First-principles data

Within DFT (r2SCAN), GeSiO4 (space group I41md) (-3% biaxial strain in the (001) plane) is found to have an atomic volume of 8.2 Å³ per atom.
CuNbO3 (space group P2_1/c) ((001)-plane biaxial strain: +2%) was studied in MACE-MPA-0+D3(BJ) (machine-learned potential), where its atomic volume equals 11.6 Å³ per atom. In experiments on unstrained CuNbO3 (C2/m), the volume is 13.54 Å³/atom (diffraction).
WSbBi (space group I4/mmm) was studied in SCAN+rVV10, where its density of states within about 0.2 eV of the Fermi energy equals 0.427 states/eV per atom.
Lu2AsTe (space group P6_3/mmc) (constrained to the Sc2AsTe lattice) was studied in MACE-MPA-0 (machine-learned potential), where its Voigt–Reuss–Hill shear modulus equals 55.95 GPa, its VRH Young's modulus equals 144.1 GPa, its elastic stiffness c11 equals 167.3 GPa, its elastic stiffness c12 equals 69.42 GPa, its elastic stiffness c13 equals 95.00 GPa and its elastic stiffness c33 equals 166.0 GPa.
Pd10Au2SeS (space group I4/mmm) (+2% uniaxial strain along [001]) was studied in DFT (PBEsol), where its atomic volume equals 15.5 Å³ per atom.
Within mTASK, Ga7AlAs2Sb6 (space group Pm) is found to have a calculated band gap Eg of 0.42 eV.
Within SevenNet-l3i5 (machine-learned potential), Na2Cd2GeSn (space group P-6m2) (remark: without LO-TO splitting) is found to have a maximum zone-center phonon frequency (no LO-TO splitting) of 166 cm^-1.
Al3N2As (space group I-4m2) was studied in DFT (PBEsol), where its density of states within about 0.2 eV of the Fermi energy equals 0.103 states/eV per atom, its Voigt–Reuss–Hill shear modulus equals 50.27 GPa, its VRH Young's modulus equals 134.2 GPa, its elastic stiffness c11 equals 213.8 GPa, its elastic stiffness c12 equals 86.91 GPa and its elastic stiffness c13 equals 124.6 GPa.
Within DFT-LDA, nickeline (NiAs) (space group P63/mmc) (+1.5% biaxial strain in the (10-10) plane) (remark: without LO-TO splitting) is found to have a maximum zone-center phonon frequency (no LO-TO splitting) of 295 cm^-1.
Ca2TeF2 (space group P-3m1) was studied in DFT-LDA, where its atomic volume equals 19.6 Å³ per atom.
PbMgSe2 (space group Amm2) was studied in rev-vdW-DF2, where its hole conductivity effective mass (directional harmonic mean) equals 0.163 m_e.
Bi4SiSe8 (space group F-43m) was studied in SevenNet-0 (machine-learned potential), where its E_f equals -0.38 eV/atom.
AgInAl2Te4 (space group I-4) was studied in AM05, where its atomic volume equals 30.7 Å³ per atom.
Within DFT (PBEsol), WCu6Ti5 (space group Cmmm) is found to have an E_f of 0.01 eV/atom.
TiPdNiAl (space group P-6m2) ((10-10)-plane biaxial strain: +1%) was studied in DFT (PBEsol), where its strain energy per atom equals 2.273 meV atom⁻¹ and its mean in-plane normal stress in the tension-positive convention equals 2.624 GPa.
Within PET-OMAD-S (machine-learned potential), Ti2VMo2 (space group R-3m) (remark: without LO-TO splitting) is found to have a maximum zone-center phonon frequency (no LO-TO splitting) of 264 cm^-1.